First-principles data

- BaCuP [I41md]: GGA-PBEsol c33 134.4 GPa, c44 34.74 GPa, VRH Poisson's ratio 0.259, vL (polycrystal) 4.470 km/s, transverse sound velocity vt of the polycrystalline aggregate 2.551 km/s, elastic-constant Debye temperature TD 300.5 K
- Cu5InTe [P4/mmm], cell parameters taken from Ni5InTe: r2SCAN meta-GGA DOS near EF (about ±0.2 eV) 0.261 states/eV per atom
- LaZr3N4 [Pm-3m]: HSE06 hybrid DFT theoretical band-gap energy 0.00 eV
- Ca4Co2NiPtN4 [Fmmm]: r²SCAN+rVV10 (remark: doubtful: it includes the strain energy of another functional's geometry) formation enthalpy -0.76 eV atom⁻¹
- K4CaSnSe2Te2 [Pm], cell parameters taken from K4SnPbSe2Te2: r2SCAN meta-GGA lowest zone-centre optic mode frequency (negative when imaginary) 27.29 cm^-1, ⟨ε∞⟩ 4.135, direction-averaged n(0) 2.033
- BaSrNi2Si2 [P4mm], on the lattice of BaCaNi2Si2: GGA-PBEsol electrical resistivity at 300 K 40.4 μΩ-cm
- aluminum orthoniobate [I4_1md]: SOGGA effective mass of electrons 1.59 m₀
- TiTaNi2Si2 [Amm2]: GGA-PBEsol V/N 13.4 Å³/atom
- beta-gallia [C2/m]: r²SCANh theoretical band-gap energy 3.94 eV [measured: band gap 4.9 eV (bulk)]
- ZnZrNi2 [P4/mmm]: r2SCAN meta-GGA formation enthalpy -0.28 eV atom⁻¹
- ordered Hg0.8Zn0.2Se0.4Te0.6 [R3m], under biaxial strain of -3% in the (11-20) plane, other dimensions fixed: GGA-PBEsol (remark: without LO-TO splitting) highest optical phonon frequency at Γ 189 cm^-1
- InSbO3 [R3m], external pressure of 1.5 GPa: GGA-PBEsol V/N 15.4 Å³/atom
- Ba6Co2NiGe3 [Cm]: PET-OMat-S (machine-learned potential) V/N 35.4 Å³/atom
- As2GeO5 [Cmc2_1]: r2SCAN meta-GGA theoretical band-gap energy 2.90 eV
- Sc2PdAl3 [R-3m]: r2SCAN meta-GGA V/N 17.5 Å³/atom
- Sc3S2 [R-3m], +1.2% uniaxial strain along [0001]: GGA-PBEsol electrical resistivity at 300 K 87.8 μΩ-cm
- MgCu2-type BaPd2: HSE06 hybrid DFT theoretical band-gap energy 0.00 eV
- Ga2Al4N3As3 [Cm], -0.8% axial strain in the [100] direction: GGA-PBEsol lowest zone-centre optic mode frequency (negative when imaginary) 43.42 cm^-1
- orthorhombic bismuth triselenide: HSE06+D3(BJ) V/N 26.5 Å³/atom [measured: volume 28.11 Å³/atom (diffraction)]
- Y2Ir2In [Immm]: PET-OMat-S (machine-learned potential) lowest zone-centre optic mode frequency (negative when imaginary) 76.27 cm^-1
- Ta3W [P2/m]: EAM (force field) V/N 17.4 Å³/atom
- PdNiGaAl [P4mm]: HSE06 hybrid DFT V/N 13.1 Å³/atom
- RuCuGa2 [P4/mmm]: DFT-LDA (remark: doubtful) mean Fermi velocity ⟨vF⟩ 5.312 10⁵ m/s
- HfAuCd2 [F-43m]: r2SCAN meta-GGA formation enthalpy -0.17 eV atom⁻¹
- Ti3Pt2PdZn2Al [Amm2]: GGA-PBEsol lowest zone-centre optic mode frequency (negative when imaginary) 80.66 cm^-1
- SrSnSe2 [R-3m]: BEEF-vdW elastic-constant Debye temperature TD 236.6 K
- NiCrF6 [R-3], cell parameters taken from NiMoF6: HSE06 hybrid DFT average nearest-neighbor distance 1.852 Å, mean Cr-site bond distance (CN = 6) 1.826 Å
- Ru2Ni [P-3m1], +0.8% equibiaxial strain in (0001): GGA-PBEsol in-plane ρλ product 3.837 10⁻¹⁶ Ω m², ρλ figure of merit for c-axis transport 6.110 10⁻¹⁶ Ω m², E_strained − E_unstrained 3.230 meV per atom, mean biaxial stress (tension positive) 5.112 GPa
- Cu2HgSiSe2Te2 [C2]: DFT-LDA V/N 24.2 Å³/atom
- InGaAlAs3 [P3m1], +3% uniaxial strain along [0001], other dimensions held: GFN1-xTB (tight binding) E_strained − E_unstrained 6.563 meV per atom, uniaxial stress (+ tensile, − compressive) 2.933 GPa
- HfReSn2S8 [C2/m]: DFT-LDA V/N 21.6 Å³/atom
- BaAu2SiTe3Se [P1], +1.6% uniaxial strain along [100]: evGW0@r²SCAN theoretical band-gap energy 1.73 eV